Computed values

When the (101) surface of Sr3Ga2O6 in I4/mmm (7.6 Å film) is calculated with HSE, the valence band maximum below the vacuum level is 5.87 eV. We ran WC on a (11-20) slab of hexagonal AuRbTe in P63/mmc (9.4 Å thick film) and found that its valence band maximum below the vacuum level is 4.23 eV. When a slab cut parallel to the (100) plane of TlHgCl (film thickness ~9 Å, plane indexed on the ordered lattice, F replacing the outermost Cl atoms) is calculated with LDA, the valence band maximum below the vacuum level is 5.08 eV. When a slab cut parallel to the (001) plane of BiRuPb2O6 (film thickness ~8 Å, plane indexed on the ordered lattice, Sn replacing the outermost Pb atoms) is calculated with r²SCAN, the valence band maximum below the vacuum level is 5.21 eV. When a (100) slab of tetragonal ordered Mg0.2Zn0.8Se in I-4 (18.0 Å thick film) is calculated with BEEF-vdW, the valence band maximum below the vacuum level is 5.93 eV. We ran LDA on a (010) slab of monoclinic ordered CdS0.25Se0.75 in C2/m (7.9 Å thick film) and found that its valence band maximum below the vacuum level is 5.30 eV. We ran r²SCAN on a (010) slab of monoclinic ordered GaP0.6As0.4 in Cm (3.9 Å thick film) and found that its valence band maximum below the vacuum level is 5.68 eV. When the (100) surface of BaTiO3 in C2/m (12.9 Å film) is calculated with HSE, the valence band maximum below the vacuum level is 5.98 eV. When a (100) slab of orthorhombic PdRbCsS2 in Imm2 (11.0 Å thick film) is calculated with r²SCAN, the valence band maximum below the vacuum level is 2.48 eV. We ran GGA-PBEsol on a (010) slab of orthorhombic AuAg3S2 in Ibam (12.7 Å thick film) and found that its valence band maximum below the vacuum level is 4.98 eV. When a (100) slab of orthorhombic Mg2SrO3 in Immm (10.0 Å thick film) is calculated with GGA-PBEsol, the valence band maximum below the vacuum level is 4.48 eV. When a (11-20) slab of rhombohedral KO3I in R3m (12.3 Å thick film) is calculated with PBEsol+D3(BJ), the valence band maximum below the vacuum level is 5.97 eV. We ran HSEsol on a (100) slab of tetragonal Hg4CdSe2Te3 in I-4m2 (9.0 Å thick film) and found that its valence band maximum below the vacuum level is 5.61 eV. We ran HSE on the (11-20) surface of LaSF in P-6m2 (4.1 Å film) and found that its valence band maximum below the vacuum level is 7.41 eV. When a 2D slab of monoclinic TlLiCl4 in C2/m (2L) is calculated with LDA, the valence band maximum below the vacuum level is 8.03 eV. We ran revTPSS on a 2D slab of monoclinic PtSn2S5Se in Cm (layer count 1) (remark: doubtful) and found that its valence band maximum below the vacuum level is 6.26 eV. We ran r²SCAN on a 2D slab of monoclinic W2S2SeTe in Cm (layer count 1) (remark: doubtful) and found that its valence band maximum below the vacuum level is 5.61 eV. We ran r²SCAN+rVV10 on a (101) slab of tetragonal Tl2PdBr2Cl4 in I4/mmm (11.3 Å thick film) and found that its valence band maximum below the vacuum level is 7.03 eV. When a (001) slab of monoclinic CuScBaTe3 in P21/m (9.2 Å thick film) is calculated with HSE, the valence band maximum below the vacuum level is 5.22 eV. When a (100) slab of tetragonal Pb5SSe3Te in I4mm (4.3 Å thick film) is calculated with HSE, the valence band maximum below the vacuum level is 5.19 eV. We ran HLE17 on the (001) surface of LaAsP in P21/c (10.1 Å film) and found that its valence band maximum below the vacuum level is 4.42 eV. When a (110) slab of orthorhombic ZnBaO2 in Pna21 (9.6 Å thick film) is calculated with MS0, the valence band maximum below the vacuum level is 2.68 eV. We ran GGA-PBEsol on a (100) slab of tetragonal In5PAs2Sb2 in I-4m2 (4.4 Å thick film) and found that its valence band maximum below the vacuum level is 4.70 eV. We ran HSE on a (100) slab of orthorhombic AlGa3BAs5 in Imm2 (7.7 Å thick film) and found that its valence band maximum below the vacuum level is 5.22 eV. When a (010) slab of monoclinic ordered ZnSe0.5Te0.5 in Cm (8.3 Å thick film) is calculated with r²SCAN+D4, the valence band maximum below the vacuum level is 5.71 eV. When the (100) surface of Mg2Zn3S5 in I-4m2 (5.8 Å film) is calculated with LDA, the valence band maximum below the vacuum level is 5.85 eV. When a 2D slab of hexagonal GeS in P63mc (2L) is calculated with HISS (remark: doubtful), the valence band maximum below the vacuum level is 7.09 eV. As measured, GeS (orthorhombic (GeS-type, Pnma)) has an ionisation energy of 5.7 eV (photoemission). When a 2D slab of trigonal MoSnPtS6 in P312 (3L) is calculated with LDA (remark: doubtful: the cells may differ in a second way, such as a distortion that only some of them made, so their differences needn't come from the stated change), the valence band maximum below the vacuum level is 6.03 eV. When a (010) slab of monoclinic HfTlS2F in P21/m (5.5 Å thick film) is calculated with HLE16, the valence band maximum below the vacuum level is 6.68 eV. When a 2D slab of monoclinic Bi2Sb2S3Te3 in P2/m (2L) is calculated with LDA, the valence band maximum below the vacuum level is 5.12 eV. When a (010) slab of monoclinic LaTeO4F in C2/m (7.6 Å thick film) is calculated with GGA-PBEsol, the valence band maximum below the vacuum level is 7.38 eV. When a (010) slab of monoclinic InHBr in C2/m (13.1 Å thick film) is calculated with optB88-vdW, the valence band maximum below the vacuum level is 5.60 eV.